Simulation summary

## ScZr4Cu (P4/mmm), (101) surface, 12.3 Å film
r²SCAN+SOC results
density of states within about 0.2 eV of the Fermi level: 1.135 states/eV per atom

## Ir2Rh (P-3m1), (10-10) slab, 9.3 Å thick film
r2SCAN results
density of states within about 0.2 eV of the Fermi level: 1.209 states/eV per atom

## CeCu2Si2 (I4/mmm), (100) surface, 8.1 Å film
r2SCAN results
density of states within about 0.2 eV of the Fermi level: 1.504 states/eV per atom

## IrSn4 (Ccce), (010) surface, 17.2 Å film
HSE06 results
remark: doubtful
density of states within about 0.2 eV of the Fermi level: 0.256 states/eV per atom

## NiAgCu2Al6 (P3m1), (11-20) slab, 4.1 Å thick film
r2SCAN results
density of states within about 0.2 eV of the Fermi level: 0.328 states/eV per atom

## LaPtAlSi2 (I4mm), (100) surface, 6.5 Å film
rev-vdW-DF2 results
density of states within about 0.2 eV of the Fermi level: 0.444 states/eV per atom

## Ti5NiGa4 (P4/mmm), (110) surface, 3.9 Å film
r2SCAN results
remark: doubtful
density of states within about 0.2 eV of the Fermi level: 0.501 states/eV per atom

## YNbSn (P4/nmm), (1 0 0) slab, 10.4 Å thick film
MS1 results
remark: doubtful
density of states within about 0.2 eV of the Fermi level: 0.825 states/eV per atom

## Zr5Se4 (I4/m)
HSE06 results
density of states within about 0.2 eV of the Fermi level: 0.531 states/eV per atom

## Zr2Co2Sn (Cmmm)
r²SCAN+rVV10 results
density of states within about 0.2 eV of the Fermi level: 0.754 states/eV per atom

## L12 Pt3Ag (Pm-3m), (311) surface, 7.1 Å film
HSE06 results
remark: doubtful
density of states within about 0.2 eV of the Fermi level: 0.714 states/eV per atom

## TmMn2Ge2 (I4/mmm)
r2SCAN results
density of states within about 0.2 eV of the Fermi level: 0.816 states/eV per atom
spin polarisation near the Fermi level: -63.77 %
largest spin moment on one atom: 3.831 μB
measured: ordered moment = 6.63 μB (polycrystal, for Tm, 2 K, neutron powder diffraction)